We ran PBEsol on ordered Sn0.25Ge0.625Si0.125 [I-42m] ((001) biaxial strain, ε = +2%) and found that its V/N is 26 A^3/atom.

We ran LDA on Sr2OCl2 [Cmmm] (on the lattice of Ba2OCl2) (remark: doubtful) and found that its hole eff. mass (directional harmonic avg.) is 2.203 m_e.

We ran PBE on a sheet of WVS4 and found that its lattice parameter a is 3.188 Å, its b is 5.535 Å, its average distance from each atom to its closest neighbor is 2.374 Å, its distance between the outermost atomic planes is 3.048 Å, its shortest V nearest-neighbour distance is 2.357 Å and its distance from vanadium to the furthest atom in its first coordination sphere is 2.388 Å.

In the lab, Cu2CdSnSe4 (I-42m) shows a volume of 24.26 Å³/atom (diffraction). We ran CHGNet 0.3.0+D3(BJ) (machine-learned potential) on stannite Cu2CdSnSe4 [I-42m] and found that its V/N is 24 A^3/atom.

When Ga2Al3N4As [Imm2] is calculated with MS2, the density of states within about 0.2 eV of the Fermi energy is 0.110 states/eV per atom.

We ran PBEsol on In3P2Sb [C2221] and found that its E_f is -0.1 eV/atom.

When unstrained Nb2O5 (C2/c) is measured, the volume is 11.91 Å³/atom (diffraction). We ran SevenNet-l3i5 (machine-learned potential) on Nb2O5 [Cmmm] (+2.4% uniaxial strain parallel to [100]) and found that its V/N is 15 A^3/atom.

We ran PBEsol on ScInGaAlO6 [R3] (+3% biaxial strain in the (0001) plane) and found that its theoretical minimum direct energy gap is 2.698 eV.

We ran MACE-MPA-0 (machine-learned potential) on Cd4SSeTe2 [Pm] (at 2 GPa) and found that its V/N is 31 A^3/atom.

We ran r2SCAN+D3(BJ) on GeSiN2O [P2_1] ((100) biaxial strain, ε = -2%) and found that its theoretical band gap is 4.4 eV.

When TiTa2CN2 [P-6m2] is calculated with r2SCAN (remark: doubtful), the V/N is 11 A^3/atom.

We ran PBEsol on TiIrCo2Si4 [Pm] and found that its density of states within about 0.2 eV of the Fermi energy is 0.706 states/eV per atom.

When ordered Ge0.125Si0.875 [P-4m2] ((001) biaxial strain, ε = -3%) is calculated with GFN1-xTB (tight binding) (remark: without LO-TO splitting), the ω_max(Γ) is 462 cm⁻¹.

When NaAgO [F-43m] is calculated with r2SCAN+D3(BJ) (remark: doubtful: it includes the strain energy of another functional's geometry), the E_f is -0.6 eV/atom.

We ran r2SCAN on Sc2Ge2Se5 [P-3m1] and found that its theoretical minimum direct energy gap is 0.996 eV.

We ran PBE+D3(BJ) on Sn5MgO6 [P4mm] (+0.8% biaxial strain in the (001) plane) and found that its hole eff. mass (directional harmonic avg.) is 1.483 m_e, its strain energy is 1.017 meV atom⁻¹ and its half-trace of the in-plane stress tensor (compression negative) is 1.306 GPa.

Experiment gives CdO (fcc, Fm-3m) a formation enthalpy of -258.2 kJ/mol, or -1.338 eV/atom (298 K). When zincblende CdO is calculated with PBEsol, the E_f is -1.0 eV/atom.

When ordered AlAs0.75Sb0.25 [Cm] ((010) plane strained biaxially by +1%, remaining dimensions unchanged) is calculated with PBE, the hole eff. mass (directional harmonic avg.) is 0.200 m_e, the strain energy is 2.247 meV atom⁻¹ and the half-trace of the in-plane stress tensor (compression negative) is 1.448 GPa.

We ran HSE06 on ordered Sc0.75Al0.25N [Pm] and found that its theoretical band gap is 2.2 eV.

When ScAlO3 [R32] (at 8 GPa) is calculated with GLLB-SC, the theoretical band gap is 7.9 eV.

When PbAl2TiO6 [P4/mmm] (under 5 GPa pressure) is calculated with PBE, the V/N is 10 A^3/atom.

We ran PBEsol on Pb3Si5 [Pmm2] and found that its theoretical band gap is 0.0 eV.

We ran rVV10 on Ga2Ge2Te5 [P-3m1] and found that its softest optical mode frequency at q = 0 (negative if unstable) is -60.64 cm⁻¹.

We ran PBEsol on ScVZn2 [P4/mmm] and found that its density of states within about 0.2 eV of the Fermi energy is 0.859 states/eV per atom, its Fermi velocity averaged over the Fermi surface is 2.039 10⁵ m/s, its spin polarisation near the Fermi level is -15.37 % and its max. atomic spin moment ms is 1.348 μB.